DFT results

r2SCAN+U run on Fe3O2F5 (space group C222_1, no. 20) finished: average volume per atom = 11.2 A^3/atom
r2SCAN+rVV10 run on Li2ScInBr6 (space group Cmc2_1, no. 36) finished: average volume per atom = 26.9 A^3/atom
r2SCAN+U run on Li2FeO3 (space group Cc, no. 9) finished: average volume per atom = 8.7 A^3/atom
DFT (r2SCAN) run on half-Heusler LaPtBi finished: average volume per atom = 27.8 A^3/atom
DFT (r2SCAN) run on CaEu3MgTe5 (space group R3m, no. 160) finished: average volume per atom = 33.0 A^3/atom
DFT (r2SCAN) run on YFe2H4 (space group I4_1/a, no. 88) finished: average volume per atom = 8.9 A^3/atom
optB86b-vdW run on Cs2Te (space group Fm-3m) finished: average volume per atom = 57.3 A^3/atom
r2SCAN+rVV10 run on Mn(OH)3 (space group Cc) finished: average volume per atom = 7.3 A^3/atom
DFT (r2SCAN) run on AlHTe (space group I2_12_12_1, no. 24) finished: average volume per atom = 24.9 A^3/atom
optB86b-vdW run on Ag2PtCl6 (space group R-3, no. 148) finished: average volume per atom = 22.5 A^3/atom
DFT (r2SCAN) run on AgAlSiTe4 (space group I-4) finished: average volume per atom = 31.2 A^3/atom
DFT-PBE run on Li2Ca5Ag (space group I4/mcm, no. 140) finished: average volume per atom = 32.4 A^3/atom
HSEsol run on PdTeCl (space group Pmmn, no. 59) finished: average volume per atom = 26.6 A^3/atom
DFT (r2SCAN) run on RhCu2 (space group P4/nmm) finished: average volume per atom = 12.3 A^3/atom
DFT-PBE run on KTiSe2 (space group R-3m, no. 166) finished: average volume per atom = 24.4 A^3/atom
r2SCAN+rVV10 run on K7TbTe2 (space group R-3m, no. 166) finished: average volume per atom = 56.7 A^3/atom
DFT (r2SCAN) run on Hf3CoNi2Ga3 (space group P-62m) finished: average volume per atom = 15.2 A^3/atom
r2SCANh run on LuHfTaO6 (space group Cm) finished: average volume per atom = 11.5 A^3/atom
r2SCAN+U run on RbCrCl3 (space group I4/mcm) finished: average volume per atom = 25.5 A^3/atom
DFT-PBEsol run on RbMn2PTe (space group I4mm, no. 107) finished: average volume per atom = 23.7 A^3/atom
r2SCAN+rVV10 run on Ba2HfTiSe6 (space group Cm, no. 8) finished: average volume per atom = 27.2 A^3/atom
r2SCAN+rVV10 run on Tl2PbF4 (space group P4/nmm, no. 129) finished: average volume per atom = 18.4 A^3/atom
r2SCAN+rVV10 run on RbWMo2S3 (space group P2_1/m, no. 11) finished: average volume per atom = 21.9 A^3/atom
r2SCAN+D4 run on CHCl3 (space group Pnma) finished: average volume per atom = 20.1 A^3/atom [lab value: volume = 20.42 Å³/atom (120 K, diffraction)]
hybrid DFT (HSE06) run on alpha-MnSe (space group Fm-3m, no. 225) finished: average volume per atom = 20.3 A^3/atom [lab value: volume = 20.66 Å³/atom (diffraction)]
DFT-PBE run on KH3F4 (space group R-3c, no. 167) finished: average volume per atom = 13.4 A^3/atom [lab value: volume = 11.86 Å³/atom (diffraction)]
DFT-PBE run on Lu3Pt5Al (space group P-62m, no. 189) finished: average volume per atom = 18.7 A^3/atom
r2SCAN+rVV10 run on Pd2SeS3 (space group Cc, no. 9) finished: average volume per atom = 20.6 A^3/atom
DFT-PBE run on MgSO4 (space group I-4, no. 82) finished: average volume per atom = 17.9 A^3/atom [lab value: MgSO4 (Pnma): volume = 11.39 Å³/atom (300 K, diffraction)]
r2SCAN+U run on Rb2GaCrCl6 (space group Fm-3m, no. 225) finished: average volume per atom = 27.2 A^3/atom
DFT-PBE run on Cs3BO3 (space group Cmcm), no spin finished: average volume per atom = 25.9 A^3/atom
DFT-PBE run on ThFe8Al4 (space group I4/mmm, no. 139) finished: average volume per atom = 14.0 A^3/atom